With PBE+D3, we obtain for BaFe2Se3 (Pnma) a theoretical minimum direct energy gap of 0.42 eV. Measurements on it find a band gap of 0.25 eV (single crystal, 300 K, optical conductivity onset from reflectivity). Calculations on 3C-SiC (F-43m, no. 216) with rVV10 yield a unit-cell parameter a of 4.394 angstrom. In the lab, it shows a = 4.358 Å (β). With r2SCAN+rVV10, we obtain for L12 ScAl3 an average volume per atom of 17.0 Å³ per atom. With PBE0, we obtain for Ba2 Nb1 O6 Tb1 (I4/m, no. 87) (remark: 4f levels left out) a theoretical bandgap energy of 5.41 eV. Calculations on Cu2 O2 Pb1 (C2/c, no. 15) with PBE+D3 yield a theoretical minimum direct energy gap of 0.74 eV. Measurements on it find a band gap of 1.7 eV (powder, optical measurement). With GGA-PBEsol, we obtain for Cs2 O12 Te1 W3 (P63, no. 173) an elastic stiffness c33 of 47.2 GPa, an elastic stiffness c44 of 15.7 GPa and an elastic stiffness c66 of 49.1 GPa. Calculations on Rb1 Sb1 (P212121, no. 19) with r2SCAN+D3 yield a unit-cell parameter a of 7.189 angstrom, a b lattice parameter of 7.294 angstrom and a lattice constant c of 12.775 angstrom. As measured, Rb1 Sb1 (P212121) has a = 7.197, b = 7.315, c = 12.815 Å (diffraction, on the paper's own axes). With HSE, we obtain for Ti2Ag (I4/mmm) an average volume per atom of 17.1 Å³ per atom. Calculations on Ba6SbB3S12 (P21/c) with r²SCAN yield a formation enthalpy of -1.65 eV/atom. With RPA, we obtain for A15 Zr3Au (Pm-3n, no. 223) (with r2SCAN cell and atomic positions) (remark: from hcp Zr) a formation enthalpy of -0.32 eV/atom. With BLYP, we obtain for K2Au2SnS4 (P-1) an average volume per atom of 37.2 Å³ per atom. Experimentally, it has a volume of 26.85 Å³/atom (diffraction). With r2SCAN+D3, we obtain for O13 V6 (C2/m, no. 12) an average volume per atom of 11.3 Å³ per atom. Measurements on O13 V6 (C2/m) find a volume of 11.49 Å³/atom (diffraction).